First-principles data

Within SevenNet-l3i5 (machine-learned potential), Fe$_2$AlB$_2$ [Cmmm, orthorhombic] is found to have a cell volume per atom of 9.2 Å³ per atom. Experimentally, Fe2AlB2 (Cmmm) has a volume of 9.28 Å³/atom (diffraction).